Calculated properties

With r2SCAN+D3(BJ), we obtain for Ti4Se5Te3 (space group Pm, #6) a V/N of 24.4 Å³ per atom.

Calculations on Rb3Cl2Br (space group P-6m2, #187) (+1.2% uniaxial strain along [0001]) with MACE-MPA-0 (machine-learned potential) yield a V/N of 39.0 Å³ per atom.

With PET-OMat-S (machine-learned potential), we obtain for VTaTi2O8 (space group Pmm2, #25) a V/N of 18.1 Å³ per atom.

With PBE+D3(BJ), we obtain for B2 MgAg (space group Pm-3m) (at 4 GPa) a V/N of 16.6 Å³ per atom. In experiments on MgAg (Pm-3m) at ambient pressure, the volume is 18.16 Å³/atom (diffraction).

Calculations on ScN (space group P6_3/mmc, #194) with DFT-PBEsol yield a V/N of 13.1 Å³ per atom. Measurements on ScN (Fm-3m) find a volume of 11.46 Å³/atom (diffraction).

With PET-OMat-S (machine-learned potential), we obtain for MoNb (space group Cmmm, #65) a V/N of 17.0 Å³ per atom.

With PBE+D3(BJ), we obtain for Hf2SSe3 (space group P-3m1, #164) (-1% biaxial strain in the (0001) plane) a V/N of 23.1 Å³ per atom.

Calculations on B2 AuLi with PET-OMat-S (machine-learned potential) yield a V/N of 15.2 Å³ per atom.

Calculations on WMoS2Te2 (space group P-6m2) (+1.6% biaxial strain in the (10-10) plane) with r2SCAN+rVV10 yield a V/N of 22.1 Å³ per atom.

Calculations on ScGaO3 (space group R-3) (R-3 order with 38% unlike pairs) with DFT-PBEsol yield a V/N of 10.7 Å³ per atom.

With DFT (LDA), we obtain for pyrite-type PtSb2 (space group Pa-3, #205) a V/N of 22.1 Å³ per atom. In the lab, it shows a volume of 22.28 Å³/atom (diffraction).

Calculations on KLiBi2O6 (space group R3m) with DFT-PBE yield a V/N of 15.9 Å³ per atom.

With MACE-MPA-0 (machine-learned potential), we obtain for TiZrPb2O6 (space group I4mm, #107) a V/N of 14.7 Å³ per atom.

Calculations on WGeSiO6 (space group P2, #3) with DFT-PBE yield a V/N of 16.5 Å³ per atom.

With PET-OMat-S (machine-learned potential), we obtain for NiCoFe2 (space group P4/mmm, #123) (+0.5% uniaxial strain along [001]) a V/N of 11.5 Å³ per atom.

Calculations on ZnRu3N (space group Pm-3m, #221) with DFT-PBE yield a V/N of 12.8 Å³ per atom.